Simulation summary

| compound | space group | system | experimental value | functional | remark | result |
|---|---|---|---|---|---|---|
| rhombohedral Hf2ZrS6 | No. 148 | under biaxial strain of +2.25% in the (0001) plane | - | GW (G0W0@PBEsol) | - | calculated minimum direct energy gap 2.523 eV |
| trigonal In4P3Sb | No. 156 | same cell size and shape as In4As3Sb | - | PBE | - | Hill-averaged shear modulus GH 23.38 GPa; Young's modulus (Voigt–Reuss–Hill average) 56.87 GPa; C11 65.15 GPa; C12 21.31 GPa; C13 12.30 GPa; C33 78.77 GPa |
| ZrN | P63/mmc | - | ZrN (B1, Fm-3m): formation enthalpy = -365.5 kJ/mol | PBE | - | enthalpy of formation -1.71 eV/atom |
| tetragonal SrCaGaTaO6 | No. 82 | (001) plane strained biaxially by +3.6%, remaining dimensions unchanged | - | MACE-MPA-0 (machine-learned potential) | - | strain-induced change in total energy 28.95 meV atom⁻¹; avg. in-plane stress (+ = tension) 9.485 GPa |
| GeSc4Te7 | P-3m1 | - | - | rev-vdW-DF2 | doubtful | c-axis lattice parameter 23.71 Å |
| orthorhombic Al4P2AsSb | No. 25 | under biaxial strain of -1% in the (010) plane | - | PET-OMat-S (machine-learned potential) | - | wavenumber of the lowest-lying optical phonon at the Brillouin zone centre (negative if imaginary) 69.55 1/cm |
| rhombohedral Mg2SiGeO6 | No. 146 | under biaxial strain of +0.5% in the (0001) plane | - | LDA | - | calculated minimum direct energy gap 4.932 eV |
| tetragonal YScSn | No. 139 | - | - | PBE | - | C33 149.6 GPa; C44 32.84 GPa |
| orthorhombic Ru3Cu2NiAl6 | No. 65 | -2.4% axial strain in the [010] direction | - | r2SCAN | - | calculated electronic band gap 0.00 eV |
| hexagonal Cu3Pb | No. 187 | - | - | PBEsol | - | enthalpy of formation 0.40 eV/atom |
| monoclinic Ag2CuSn | No. 11 | (010) plane strained biaxially by -2.25%, remaining dimensions unchanged | - | SCAN | - | calculated electronic band gap 0.00 eV |
| 3R-WS2 | No. 160 | under biaxial strain of -0.75% in the (0001) plane | WS2 (P63/mmc): size of the birefringence = 1.31 (roughly, optically negative, for light of 1,550 nm, by spectroscopic ellipsometry, on exfoliated multilayer flakes); unstrained WS2 (3R, R3m): electronic permittivity = 6.8 (along c, from reflectance at 0.83 um, at liquid-nitrogen temperature); unstrained WS2 (P63/mmc): refractive index = 3.75 (at 1550 nm, in the basal plane, spectroscopic ellipsometry) | PBE+D3(BJ) | - | wavenumber of the lowest-lying optical phonon at the Brillouin zone centre (negative if imaginary) 297.5 1/cm; orientationally averaged electronic relative permittivity εr,∞ 11.68; n_avg (long-wavelength limit, mean over directions) 3.418; birefringence (ne − no) -1.129 |
| Mg3MnSi2O8 | P21/c | - | - | PBE+U | - | magnetic moment 0.36 μB/atom |
| rhombohedral Ge2BiSbSe5 | No. 160 | - | - | LDA | - | atomic volume 24.6 Å³/atom |
| Ga5AlAs6 | R3 | - | - | PBEsol | - | atomic volume 22.7 Å³/atom |
| langasite-type Ba3Ga3Si2NbO14 | - | - | a = 8.511, c = 5.194 Å (single crystal, 296 K, single-crystal X-ray diffraction) | PBEsol | - | lattice parameter a 8.532 Å; c-axis lattice parameter 5.194 Å; ρ_calc 5.042 g/cm³; avg. NN distance rNN 1.861 Å; distance from silicon to the closest atom in its first coordination shell 1.606 Å; maximum distance from Si to its first-shell neighbors 1.659 Å |
| rock-salt CdS | Fm-3m | - | - | PBEsol | doubtful: it includes the strain energy of another functional's geometry | energy difference ΔE with respect to the wurtzite phase 82.74 meV atom⁻¹ |
| rhombohedral InCu3O2 | No. 166 | - | - | PBEsol | - | atomic volume 15.4 Å³/atom |
| InAl3O6 | Cm | -1% biaxial strain in the (001) plane | - | PW91 | - | CBM effective mass 0.35 m₀ |
| orthorhombic Fe5Co3Ni2 | No. 65 | - | - | revPBE | - | density of states at the Fermi energy 1.052 states/eV per atom; degree of spin polarisation around EF -69.31 %; highest spin moment of any atom 2.814 μB |
| hexagonal ScFe3Mn3Sn6 | No. 183 | under biaxial strain of +1.5% in the (0001) plane | - | PBE | - | calculated electronic band gap 0.00 eV |
| rhombohedral LaSc2In2N5 | No. 160 | - | - | PBE | - | atomic volume 13.4 Å³/atom |
| LaIrSi3 | I4mm | - | - | r2SCAN | - | density of states N(E) averaged over approximately EF ± 0.2 eV 0.296 states/eV per atom |
| Bi2RuFeO6 | Pmm2 | +1% biaxial strain in the (100) plane | - | rev-vdW-DF2 | doubtful | magnetic moment 0.33 μB/atom |